crystal	space group	system	functional	volume [Å^3/atom]	observed
CuGaSe2	Pmn21	-	PBEsol	22.2	CuGaSe2 (I-42d): volume 21.76 Å³/atom (293 K, diffraction)
GdTaO4	P2/c	+1% biaxial strain in the (001) plane	PET-OMat-S (machine-learned potential)	13.1	unstrained GdTaO4 (P2/c): volume 12.61 Å³/atom (diffraction)
Sr2TiPbO6	P4/mmm	-	PBEsol	13.4	-
ZrHfO4	P-4m2	-2% (001) biaxial strain	AM05	10.7	-
4H-SiC	-	+0.8% (0001) biaxial strain	PBEsol	10.5	unstrained SiC (R3m): volume 10.36 Å³/atom (diffraction)
Sn3N4	P31c	-	PBEsol	16.9	-
Ga2Al2GeO8	C2/m	-1.2% uniaxial strain along [001]	MACE-MPA-0+D3(BJ) (machine-learned potential)	10.6	-
Sc6BSnSi	P-6	-	PET-OMat-S (machine-learned potential)	20.1	-